Computed values

KGaSe2 (space group #119) by an independent-particle absorption spectrum (r²SCAN, shifted to HSE06's gap) -> calculated height of the onset of absorption above the band gap 0.39 eV, birefringence at 589 nm 0.009, refractive index at 589 nm 2.47
Hg2PoSe (space group P2/m), (101) surface by r²SCAN+rVV10 -> surface energy 0.26 J/m²
NaBe4Al7O15 (space group R3m), temperature: 300, grain: 20 by Boltzmann equation in PET-MAD, on a structure that the potential relaxed and DFT didn't -> share of the lattice thermal conductivity that is tunnelling between modes at 300 K by the Boltzmann equation in a learned potential 11.28 %, share of the heat-carrying phonons' scattering that is by four-phonon collisions at 300 K by the Boltzmann equation in a learned potential 7.4 %, free path beyond which half of the heat is carried at 300 K by the Boltzmann equation in a learned potential 12.2 nm, lattice thermal conductivity along a at 300 K by the Boltzmann equation in a learned potential 9.97 W/(m K), lattice thermal conductivity along b at 300 K by the Boltzmann equation in a learned potential 9.97 W/(m K), lattice thermal conductivity along c at 300 K by the Boltzmann equation in a learned potential 2.75 W/(m K)
ScIrSi (space group #62) by DFT (r2SCAN) -> volume 15.9 Å³ per atom
Ti6Sn7O26 (space group #4), (001) surface by DFT (r2SCAN) -> surface energy 1.53 J/m²
ordered Li2Mg2PtAuIn1.5Al0.5 (space group #35), (100) surface by DFT (r2SCAN) -> surface energy 0.99 J/m²
La5Bi2O12 (space group #12) by DFT (r2SCAN) -> contrast of the reflectance between polarisations at 633 nm 7 points, mean ε2 of the transitions between bands from 800 to 2500 nm 0.0, mean absorption of a small sphere in water from 700 to 1350 nm 0.5 μm² per μm³, mean absorption of a small sphere in water from 400 to 700 nm 2.3 μm² per μm³
KSr2Ta3O9 (space group #194) by DFT (r2SCAN) -> magnetic moment 0.00 μB per atom
cobalt pentlandite (Co9S8) by DFT (r2SCAN) (remark: the magnetic order is undecided) -> magnetic moment 0.00 μB per atom
α-aluminum oxide (space group #167) by r²SCAN, at 300 K with vibrations -> volume at 300 K with vibrations by r2SCAN 8.60 Å³ per atom; vs measured: volume = 8.50 Å³/atom (diffraction)
YHF2 (space group Fm-3m) by DFT (r2SCAN) -> formation energy -2.92 eV per atom
KTlCdSe3 (space group #9), temperature: 300 by r²SCAN+rVV10 -> lattice thermal conductivity in its best direction at 300 K by the Boltzmann equation in r2SCAN 0.63 W/(m K), mean lattice thermal conductivity with one isotope of each element at 300 K by the Boltzmann equation in r2SCAN 0.51 W/(m K), share of the heat-carrying phonons' scattering that is by four-phonon collisions at 300 K by the Boltzmann equation in r2SCAN 15.9 %, free path beyond which half of the heat is carried at 300 K by the Boltzmann equation in r2SCAN 22.3 nm, lattice thermal conductivity along a at 300 K by the Boltzmann equation in r2SCAN 0.62 W/(m K), lattice thermal conductivity along b at 300 K by the Boltzmann equation in r2SCAN 0.63 W/(m K)
Sr2ZrTi(BO3)4 (space group P-1) by DFT (r2SCAN) -> density 3.89 g/cm³, cohesive energy 6.75 eV/atom
BeGeN2 (space group #33) by DFT (r2SCAN) -> density 4.96 g/cm³, energy above competing phases -161 meV/atom, cohesive energy 5.08 eV/atom
Mg4HfN4 (space group Cmcm) by DFT (r2SCAN) -> density-of-states mass of the electrons 0.31 mₑ, density-of-states mass of the holes 4.50 mₑ, electrons' least distance to the next band, among the states near their edge 1.67 eV, electron mass in the lightest direction 0.26 mₑ, electron mass in the heaviest direction 0.34 mₑ, distance from the electrons' edge to the other spin's 0.00 eV
lead(IV) sulfide (space group #3) by hybrid DFT (HSE06) -> calculated least direct gap 1.32 eV
MnPo (space group #194) by DFT (r2SCAN) -> highest vibration at Γ, without the longitudinal shift 169 cm⁻¹, share of the strongest infrared line in the strength of all 73 %, strength of the strongest infrared line 445 km/mol per formula unit, strength per volume of all the infrared lines 11.31 km/mol per Å³, frequency of the strongest infrared line 117 cm⁻¹
Cu5Al9TiS20 (space group #166) by DFT (r2SCAN) -> shear modulus 37 GPa, Young's modulus 98 GPa
Sn27O52 (space group #10) by DFT (r2SCAN) -> magnetic moment 0.00 μB per atom
ZnGa2GeN4 (space group #26) by DD-r²SCANH with spin-orbit coupling -> excess of the least direct gap over the band gap by DD-r2SCANH 0.00 eV
Se8S (space group #5) by r²SCAN+rVV10 -> magnetic moment 0.00 μB per atom
CuAu3Ga3AlTe8 (space group #81) by DFT (r2SCAN) -> calculated band gap 0.26 eV
Ti3W4C7 (space group R-3m), (01-12) surface by DFT (r2SCAN) -> work function 4.23 eV
Ti2SnO6 (space group Pbcn), (310) surface by DFT (r2SCAN) -> surface energy 1.24 J/m²